Simulation summary

## Pt₂AlO₄ in Fd-3m
r2SCAN results
formation energy: -0.80 eV per atom

## anatase HfO2 in I41/amd
SCAN results
remark: doubtful: it includes the strain energy of another functional's geometry
formation energy: -3.90 eV per atom
experimental value: HfO2 (phase not stated): formation enthalpy -1113 kJ/mol (298 K)

## ordered Sn₀.₀₆₂₅Si₀.₄₃₇₅Ge₀.₅ in Cm, +1.2% (100) biaxial strain
r2SCAN results
calculated band gap: 0.52 eV

## In8P7As in Cm
PBEsol results
hole mass (harmonic mean over directions): 0.117 m_e

## cubic SrTiO₃, +2% (001) biaxial strain
PET-OMat-S (machine-learned potential) results
volume: 12.6 Å³ per atom
experimental value: unstrained SrTiO3 (Pm-3m): volume 11.91 Å³/atom (diffraction)

## YAlO₃ in R-3c
PBE results
calculated smallest direct gap: 5.108 eV

## ordered CdS₀.₇₅Se₀.₂₅ in Pmm2, -0.8% (001) biaxial strain
revPBE results
calculated band gap: 0.90 eV

## Te₃Cl₂ in P2₁/c
LDA results
remark: doubtful: it includes the strain energy of another functional's geometry
formation energy: -0.39 eV per atom
experimental value: formation enthalpy -154.14 kJ/mol, or -0.31951 eV/atom (298.15 K, e.m.f.)

## hexagonal K₃Sb, +2% (0001) biaxial strain, out-of-plane dimension fixed
HSE06@PBE results
calculated smallest direct gap: 0.904 eV
experimental value: unstrained K3Sb (α, P63/mmc): band gap 1.1 eV

## wurtzite InSb
r2SCAN results
volume: 35.2 Å³ per atom
experimental value: InSb (F-43m): volume 33.98 Å³/atom (diffraction)

## ordered Sn₀.₅Ge₀.₅C₃ in P-42m
LDA results
formation energy: 1.22 eV per atom

## Cd₆S₅Se in P3m1
LDA results
hole mass (harmonic mean over directions): 0.292 m_e